{"compound": "Sn2Hg4Se5Te", "space_group": "P3m1, No. 156", "method": "r2SCAN meta-GGA", "cell volume per atom [Å3/atom]": 32}
{"compound": "Ca6SnS8", "space_group": "Fm-3m", "method": "MS-B86bl", "E_form [eV/atom]": -1.8}
{"compound": "Mg2ZnCdPt2O8", "space_group": "Imm2, No. 44", "system": "+1% uniaxial strain along [010], other dimensions held", "method": "r2SCAN meta-GGA", "strain energy [meV atom⁻¹]": 1.153, "uniaxial stress (tension positive) [GPa]": 3.166}
{"compound": "MnFe2Rh", "space_group": "I4/mmm, No. 139", "method": "r2SCAN meta-GGA", "remark": "doubtful: it relaxed to a cell whose proportions differ from the given one's by over 8%", "C33 [GPa]": 205.6, "C44 [GPa]": 67.17, "largest on-site spin moment [Bohr magnetons]": 3.640}
{"compound": "Hf2Cu", "space_group": "P4/mmm, No. 123", "method": "r2SCAN meta-GGA", "cell volume per atom [Å3/atom]": 19, "measured": "Hf2Cu (I4/mmm): volume 18.64 Å³/atom (diffraction)"}
{"compound": "Zr2RuHg", "space_group": "P4/mmm, No. 123", "method": "PET-OMat-S (machine-learned potential)", "cell volume per atom [Å3/atom]": 20}
{"compound": "PdPtSn2S8", "space_group": "P-1, No. 2", "system": "+1.2% biaxial strain in the (100) plane", "method": "r2SCAN+D3(BJ)", "remark": "without LO-TO splitting", "maximum zone-center phonon frequency (no LO-TO splitting) [cm^-1]": 340}
{"compound": "TiSiS4", "space_group": "I41/amd, No. 141", "method": "GLLB-SC", "remark": "doubtful", "effective mass of electrons [m_e]": 1.68}
{"compound": "AuZn2AlTe4", "space_group": "I-42m, No. 121", "system": "on the lattice of AgZn2AlTe4", "method": "optPBE-vdW", "frequency of the lowest Γ-point optical mode (negative values denote imaginary frequencies) [cm^-1]": 27.42}
{"compound": "Pd4InGaAl4", "space_group": "C2/m, No. 12", "method": "r2SCAN+rVV10", "DOS within ~0.4 eV of EF [states/eV per atom]": 0.237, "mixing enthalpy with respect to P-3m1 Pd2GaAl2 and P-3m1 Pd2InAl2 [meV atom⁻¹]": 4.334}
{"compound": "MgCd2Zn5S8", "space_group": "P3m1, No. 156", "method": "PET-OMat-S+D3(BJ) (machine-learned potential)", "frequency of the lowest Γ-point optical mode (negative values denote imaginary frequencies) [cm^-1]": 24.38, "direction-averaged lattice contribution to the thermal conductivity at 300 K [W/(m·K)]": 8.043, "300 K lattice thermal conductivity (LTC) transverse to the c axis [W/(m·K)]": 9.074, "lattice contribution to the c-axis thermal conductivity at 300 K [W/(m·K)]": 5.982, "orientation-averaged phonon thermal conductivity at 300 K for isotopically pure material [W/(m·K)]": 8.427}
{"compound": "VTaCB", "space_group": "P-6m2, No. 187", "system": "on the lattice of VTaCN", "method": "r2SCAN meta-GGA", "average distance from each atom to its closest neighbor [Å]": 2.041, "mean distance d_avg of the 5 nearest atoms from the B site [Å]": 2.079}
{"compound": "CaSb2SnO6", "space_group": "R3, No. 146", "system": "+0.75% shear strain between [1-100] and [0001]", "method": "r2SCANh", "calculated Eg (direct) [eV]": 4.306}
{"compound": "CoGe2Al6", "space_group": "P-62m", "method": "DFT (PBEsol)", "intrinsic resistivity at 300 K [micro-ohm cm]": 13}
{"compound": "antiperovskite Mg3NBi", "method": "DFT-LDA", "calculated band gap [eV]": 0.6}
{"compound": "Cu2CoCrO4", "space_group": "C2/m, No. 12", "method": "HISS", "magnetic moment [Bohr magnetons per atom]": 0.0}
{"compound": "Zr4In", "space_group": "I4/m", "method": "HSE06 hybrid DFT", "DOS within ~0.4 eV of EF [states/eV per atom]": 0.862, "frequency of the highest optical mode at Γ in the computed cell [cm^-1]": 201.0}
{"compound": "Rb2ZnSe2", "space_group": "Ibam, No. 72", "method": "r2SCAN0+SOC", "cell volume per atom [Å3/atom]": 32}
{"compound": "Sr3CaMg2", "space_group": "P4/mmm", "method": "AM05", "DOS within ~0.2 eV of EF [states/eV per atom]": 0.978}
{"compound": "monoclinic wolframite-type CuWO4", "space_group": "P2/c", "method": "DFT (PBEsol)", "remark": "not the ground state", "cell volume per atom [Å3/atom]": 11, "measured": "CuWO4 (P-1): volume 11.10 Å³/atom (diffraction)"}
{"compound": "C2INO", "space_group": "P-1, No. 2", "system": "at 2 GPa", "method": "HSE06+D3", "longest C bond length in the first coordination shell [Å]": 1.196, "volume change [%]": -18.95}
{"compound": "Y2NiPtC", "space_group": "P4/mmm", "method": "r2SCAN meta-GGA", "DOS within ~0.2 eV of EF [states/eV per atom]": 0.435, "ħω_p (directional average) [eV]": 4.249, "in-plane Drude plasma frequency [eV]": 3.622, "ħω_p,c [eV]": 5.284, "direction-averaged ρλ [10⁻¹⁶ Ω m²]": 14.29, "basal-plane ρλ [10⁻¹⁶ Ω m²]": 20.61}
{"compound": "GaAl3As4", "space_group": "Amm2", "method": "vdW-DF3-opt1", "cell volume per atom [Å3/atom]": 23}
{"compound": "Sc2InAl2N5", "space_group": "C2/m, No. 12", "method": "PET-OMat-S (machine-learned potential)", "B0 [GPa]": 187}